Compound & Symmetry & Method & Remark & ω$_{max}$(Γ) [cm^-1] & experiment \\
\hline
CuSb3(PO4)6 & R3 & r2SCAN & without LO-TO splitting & 1248 & - \\
LiSi$_2$N$_3$ & Cmc2$_1$, no. 36 & r2SCAN & without LO-TO splitting & 1080 & - \\
Sb2S3 & C2/m & r²SCAN+rVV10 & without LO-TO splitting & 340 & - \\
SnZn$_2$F$_6$ & P$\bar{3}$1m, no. 162 & r2SCAN & has imaginary modes; without LO-TO splitting & 436 & - \\
Fe3Ge2O8 & P21/c & r²SCAN+U & without LO-TO splitting & 825 & - \\
yellow-phase SnCsI$_3$ & Pnma, no. 62 & r²SCAN+rVV10 & without LO-TO splitting & 141 & - \\
MnBaSb$_2$ & I4/mmm, no. 139 & r²SCAN+rVV10 & has imaginary modes; without LO-TO splitting & 212 & - \\
MoTa$_2$Ba$_3$O$_9$ & P$\bar{3}$m1, no. 164 & r²SCAN+U & without LO-TO splitting & 733 & - \\
Cd$_3$Hg$_2$SeS$_4$ & I$\bar{4}$m2, no. 119 & r²SCAN+rVV10 & without LO-TO splitting & 287 & - \\
Au$_2$SrF$_8$ & I422, no. 97 & r2SCAN & without LO-TO splitting & 582 & - \\
CaSr$_2$BN$_3$ & P4/mmm, no. 123 & r2SCAN & without LO-TO splitting & 1712 & - \\
GaInAg$_2$Se$_4$ & I$\bar{4}$, no. 82 & r²SCAN+rVV10 & without LO-TO splitting & 241 & - \\
SbP3O9 & C2221 & r2SCAN & without LO-TO splitting & 1285 & - \\
Sr(OH)I & Pnma & r2SCAN & without LO-TO splitting & 3771 & - \\
Mg$_3$P$_2$ & P4$_2$/nmc, no. 137 & r2SCAN & without LO-TO splitting & 406 & - \\
Mn$_2$SiO$_4$ olivine & - & r²SCAN+U & without LO-TO splitting & 945 & - \\
Ga$_2$BaTeO$_6$ & C2/c, no. 15 & r2SCAN & without LO-TO splitting & 786 & - \\
RhPtCuS$_4$ & Imma, no. 74 & r2SCAN & without LO-TO splitting & 389 & - \\
TiAs & P6$_3$/mmc, no. 194 & r2SCAN & without LO-TO splitting & 305 & - \\
CrAlGa$_2$O$_6$ & R3, no. 146 & r²SCAN+U & without LO-TO splitting & 711 & - \\
Be$_4$Si$_2$O$_9$H$_2$ & Cmc2$_1$, no. 36 & r2SCAN & without LO-TO splitting & 3731 & - \\
NASICON-type Li$_3$Fe$_2$P$_3$O$_{12}$ & - & r²SCAN+U & without LO-TO splitting & 1232 & - \\
SrC$_2$O$_4$·H$_2$O & P$\bar{1}$, no. 2 & r2SCAN & has imaginary modes; without LO-TO splitting & 3803 & - \\
VBr$_2$·2H$_2$O & C2/m, no. 12 & r²SCAN+U+rVV10 & has imaginary modes; without LO-TO splitting & 3617 & - \\
SrCa2V2O8 & R-3 & r2SCAN & without LO-TO splitting & 902 & - \\
Al$_2$SbP & P$\bar{4}$m2, no. 115 & r²SCAN+rVV10 & without LO-TO splitting & 389 & - \\
FrSbBrF$_3$ & P$\bar{1}$, no. 2 & r2SCAN & without LO-TO splitting & 551 & - \\
epsilon-InSe & - & r²SCAN+rVV10 & without LO-TO splitting & 228 & highest zone-centre phonon = 226 cm⁻¹ (Raman scattering) \\
quartz-type BPO$_4$ & P3$_1$21, no. 152 & r2SCAN & without LO-TO splitting & 1291 & - \\
CeBr3 & P63/m & r²SCAN+U & without LO-TO splitting & 157 & - \\
GaFeLa$_2$O$_6$ & P2$_1$/c, no. 14 & r²SCAN+U & without LO-TO splitting & 689 & - \\
AlCuTeSe & I2$_1$2$_1$2$_1$, no. 24 & r2SCAN & without LO-TO splitting & 340 & - \\